{"compound": "Ca16BiAl23O52", "space_group": "I-4", "method": "r²SCAN", "average volume per atom [Å3/atom]": 14.9}
{"compound": "Ca4MgAu", "space_group": "F-43m", "method": "r²SCAN", "average volume per atom [Å3/atom]": 32.6}
{"compound": "Li-Sc-Hf compound LiSc7Hf40", "space_group": "P-62m", "system": "spin-paired calculation", "method": "r²SCAN", "average volume per atom [Å3/atom]": 22.4}
{"compound": "vanadium aluminum carbide (V3Al2C)", "space_group": "P4132", "method": "r²SCAN", "average volume per atom [Å3/atom]": 12.2}
{"compound": "LiPt2Sn4", "space_group": "R-3m", "system": "no spin", "method": "r²SCAN+rVV10", "average volume per atom [Å3/atom]": 20.3}
{"compound": "NiO", "space_group": "P42/mmc", "system": "no spin", "method": "r²SCAN", "average volume per atom [Å3/atom]": 9.7, "experimental value": "NiO (Fm-3m): volume 9.12 Å³/atom (diffraction)"}
{"compound": "GeILa", "space_group": "P-3m1", "method": "rev-vdW-DF2", "average volume per atom [Å3/atom]": 32.3}
{"compound": "Sc-Os-Au compound Sc8OsAu2", "space_group": "C2/m", "method": "r²SCAN", "average volume per atom [Å3/atom]": 21.1}
{"compound": "Ge15HfSe8Te8", "space_group": "P1", "method": "r²SCAN", "average volume per atom [Å3/atom]": 27.1}
{"compound": "ClCu6GdO8", "space_group": "Fm-3m", "method": "r²SCAN+U", "average volume per atom [Å3/atom]": 12.3}
{"compound": "scandium magnesium cobalt boride (ScMgCo4B4)", "space_group": "P4/mmm", "method": "r²SCAN", "average volume per atom [Å3/atom]": 9.8}
{"compound": "potassium zinc telluride (K2ZnTe2)", "space_group": "Ibam", "method": "r²SCAN+rVV10", "average volume per atom [Å3/atom]": 34.8}
{"compound": "AsC2Ti3", "space_group": "P63/mmc", "method": "GGA-PBEsol", "average volume per atom [Å3/atom]": 11.9}
{"compound": "double perovskite calcium orthotellurate", "method": "HSE06+D3", "average volume per atom [Å3/atom]": 12.6}
{"compound": "cubic hafnia", "space_group": "Fm-3m", "method": "r²SCAN0", "average volume per atom [Å3/atom]": 10.7, "experimental value": "volume 11.15 Å³/atom (diffraction)"}
{"compound": "cobalt aluminum oxide (CoAl3O6)", "space_group": "R3", "method": "HSE", "average volume per atom [Å3/atom]": 8.4}
{"compound": "BFe6Ge2", "space_group": "P-62m", "method": "r²SCAN", "average volume per atom [Å3/atom]": 11.4}
{"compound": "FeIrO4", "space_group": "I41md", "method": "r²SCAN+rVV10", "average volume per atom [Å3/atom]": 10.2}
{"compound": "As2SSc3", "space_group": "P-3m1", "method": "r²SCAN", "average volume per atom [Å3/atom]": 19.6}
{"compound": "lanthanum iridium oxide (La5Ir2O12)", "space_group": "C2/m", "method": "r²SCAN", "average volume per atom [Å3/atom]": 15.4}
{"compound": "praseodymium yttrium vanadium oxide (PrY7V8O32)", "space_group": "I-4", "method": "r²SCAN", "average volume per atom [Å3/atom]": 12.0}
{"compound": "Ag16Hg7Se32Sn8Ta", "space_group": "Cm", "method": "r²SCAN+rVV10", "average volume per atom [Å3/atom]": 27.5}
{"compound": "KP2SbSe6", "space_group": "P21", "method": "r²SCAN+rVV10", "average volume per atom [Å3/atom]": 27.4, "experimental value": "volume 27.52 Å³/atom (diffraction)"}
{"compound": "barium terbium silver sulfide (BaTbAgS3)", "space_group": "C2/m", "method": "r²SCAN+rVV10", "average volume per atom [Å3/atom]": 24.5}
{"compound": "Sc-Zr compound ScZr3", "space_group": "Pm-3m", "system": "spin-paired calculation", "method": "r²SCAN", "average volume per atom [Å3/atom]": 23.4}
{"compound": "PoTi", "space_group": "P63/mmc", "method": "r²SCAN", "average volume per atom [Å3/atom]": 26.2, "experimental value": "volume 22.66 Å³/atom (diffraction)"}
{"compound": "cubic perovskite BaMoO3", "method": "r²SCAN", "average volume per atom [Å3/atom]": 13.3}
{"compound": "cobalt nickel silicide (CoNiSi4)", "space_group": "P4/mmm", "method": "LDA", "average volume per atom [Å3/atom]": 12.4}
{"compound": "bismuth scandium oxide (BiScO4)", "space_group": "P2/c", "method": "r²SCAN", "average volume per atom [Å3/atom]": 12.6}
{"compound": "GdITe", "space_group": "Pmmn", "method": "r²SCAN", "average volume per atom [Å3/atom]": 41.2}
{"compound": "ordered Ta2.5Nb0.5C2", "space_group": "C2/m", "method": "r²SCAN", "average volume per atom [Å3/atom]": 12.9}
{"compound": "Ce-Ni-In compound Ce11Ni4In9", "space_group": "Cmmm", "method": "r²SCAN", "average volume per atom [Å3/atom]": 25.8}